We ran DFT (r2SCAN) on Bi substituting for Pb (site 1 of 6) in Pb6SSe3Te2 [Pmm2] (1 in 24) and found that its calculated widest gap near the Fermi level is 0.581 eV and its calculated gap between filled and empty levels is 0.000 eV. When Hf8AgAu7In8 [P-4m2] (far pair) is calculated with hybrid DFT (HSE06), the calculated widest gap near the Fermi level is 0.465 eV, the calculated gap between filled and empty levels is 0.465 eV and the interaction energy of the pair (negative for attraction) is -0.003 eV. When a W dopant on a vanadium site (W_V) in CaV2O5 (calcium vanadium oxide) [#59] (1 in 8) is calculated with DFT (r2SCAN) (remark: doubtful: the result may have an error that comes from the set-up or the analysis), the calculated widest gap near the Fermi level is 0.689 eV. When a Hf dopant on an In site (Hf_In) in ZnInAlTe4 (zinc indium aluminum telluride) [#82] (1 in 5) is calculated with DFT (PBEsol), the calculated widest gap near the Fermi level is 1.176 eV and the calculated gap between filled and empty levels is 0.000 eV. We ran hybrid DFT (HSE06) on In substituting for Mg (site 3 of 3) in Mg3Cd2Zn3S8 [Pm] (1 in 6) (remark: doubtful) and found that its calculated widest gap near the Fermi level is 2.049 eV, its net spin moment of the cell is 0.500 μB and its largest spin moment on one atom is 0.134 μB. When a neutral O vacancy (4-fold site) in Sr3Sc2Cu2O5Se2 [I4/mmm] (28-atom cell) is calculated with TM (remark: doubtful), the calculated widest gap near the Fermi level is 0.543 eV. Measurements on undoped Sr3Sc2Cu2O5Se2 (I4/mmm) find a band gap of 2.9 eV. We ran hybrid DFT (HSE06) on Ca substituting for Y in YAgSe2 [P212121] (1 in 8) and found that its calculated widest gap near the Fermi level is 1.991 eV and its calculated gap between filled and empty levels is 0.000 eV. We ran r²SCAN+D3(BJ) on Cu2As2ClF9 [#1] (middle pair) (remark: not the ground state) and found that its calculated widest gap near the Fermi level is 2.360 eV and its calculated gap between filled and empty levels is 1.276 eV. We ran HISS on a Hg dopant on a Ga site (Hg_Ga) in Ga2S2Se [#109] (1 in 12) and found that its calculated widest gap near the Fermi level is 2.764 eV, its calculated gap between filled and empty levels is 0.500 eV, its net spin moment of the cell is 1 μB and its largest spin moment on one atom is 0.505 μB. When a neutral missing Se atom (v_Se) in a sheet of Hf5S8Se2 (30-atom cell) is calculated with hybrid DFT (HSE06) (remark: doubtful: the moment doesn't fit the electron count, so bands are partly filled on this k-mesh), the calculated widest gap near the Fermi level is 1.560 eV, the calculated gap between filled and empty levels is 0.000 eV, the net spin moment of the cell is 1 μB and the largest spin moment on one atom is 0.272 μB. When KIO3 [R3c] is calculated with DFT (LDA), the calculated widest gap near the Fermi level is 2.847 eV and the calculated gap between filled and empty levels is 2.847 eV. In the lab, KIO3 (P1) shows an optical gap of 4.02 eV (single crystal, 298 K, optical absorption edge). When Pb4SSeTe2 [#10] is calculated with M08-HX, the calculated widest gap near the Fermi level is 3.286 eV and the calculated gap between filled and empty levels is 3.286 eV. We ran HSEsol on 1T-SnSe2 [P-3m1] and found that its calculated widest gap near the Fermi level is 1.220 eV and its calculated gap between filled and empty levels is 1.220 eV. When it is measured, the band gap is 1.21 eV (300 K, piezoreflectance). When a neutral missing N atom (v_N) (site 1 of 8) in In7AlN8 (indium aluminum nitride) [#156] (48-atom cell) is calculated with MS-PBEl (remark: doubtful: the moment doesn't fit the electron count, so bands are partly filled on this k-mesh), the calculated widest gap near the Fermi level is 0.376 eV and the calculated gap between filled and empty levels is 0.000 eV. We ran BEEF-vdW on Mg3Cd2Zn2O7 (magnesium cadmium zinc oxide) [#8] and found that its calculated widest gap near the Fermi level is 1.026 eV and its calculated gap between filled and empty levels is 1.026 eV. We ran r²SCAN+D4 on a neutral missing Na atom (v_Na) in NaC2O2 [#14] (40-atom cell) and found that its calculated widest gap near the Fermi level is 2.761 eV and its calculated gap between filled and empty levels is 0.000 eV. We ran DFT (r2SCAN) on a Zn dopant on an Ag site (Zn_Ag) (4-fold site) in Ag6SiSO8 [#141] (1 in 12) and found that its calculated widest gap near the Fermi level is 0.699 eV and its calculated gap between filled and empty levels is 0.000 eV. When a Cl dopant on a F site (Cl_F) (site 3 of 3) in Ge2ZrF8 [#12] (1 in 32) is calculated with r²SCAN+rVV10 (remark: doubtful: the cells may differ in a second way, such as a distortion that only some of them made, so their differences needn't come from the stated change), the calculated widest gap near the Fermi level is 4.626 eV and the calculated gap between filled and empty levels is 4.626 eV. When Sr substituting for Ti in ilmenite NiTiO3 [R-3] (1 in 8) is calculated with DFT (PBEsol) (remark: not the ground state), the calculated widest gap near the Fermi level is 0.258 eV and the calculated gap between filled and empty levels is 0.000 eV. When Sr2H2BrI [#99] is calculated with r²SCAN+D3(BJ), the calculated widest gap near the Fermi level is 4.011 eV and the calculated gap between filled and empty levels is 4.011 eV. When a Sn dopant on an Al site (Sn_Al) in AlAgSiS4 [#82] (1 in 5) is calculated with DFT (r2SCAN), the calculated widest gap near the Fermi level is 1.298 eV and the calculated gap between filled and empty levels is 0.290 eV. We ran hybrid DFT (HSE06) on a Zn dopant on a Fe site (Zn_Fe) in La2FeAlO6 (lanthanum iron aluminum oxide) [#87] (1 in 4) (remark: not the ground state; doubtful) and found that its calculated widest gap near the Fermi level is 1.509 eV. When an I dopant on a S site (I_S) (site 3 of 3) in Cd3MgS3Se [#6] (1 in 12) is calculated with hybrid DFT (HSE06), the calculated widest gap near the Fermi level is 2.048 eV and the calculated gap between filled and empty levels is 0.000 eV. When a Sb dopant on a Se site (Sb_Se) in Pb8SSe3Te4 [#166] (1 in 6) is calculated with hybrid DFT (HSE06), the calculated widest gap near the Fermi level is 0.627 eV and the calculated gap between filled and empty levels is 0.000 eV.